* SiC in Ama2: PET-OMAD-S (machine-learned potential) volume 11 Å³ per atom [observed: SiC (R3m): volume = 10.35 Å³/atom (diffraction)]
* 4H-SnSe2, two-dimensional crystal, 1L nanosheet: RPBE+D3 IP 6.0 eV
* ordered Mg0.5Zn0.5O (11-20) in R-3m, film thickness 7.6 Å: GGA-PBE IP 4.7 eV
* AlB2-type HfB2, neutral point defect O_i, 24-atom host supercell: r²SCAN greatest distance moved by any host atom 0.180 Å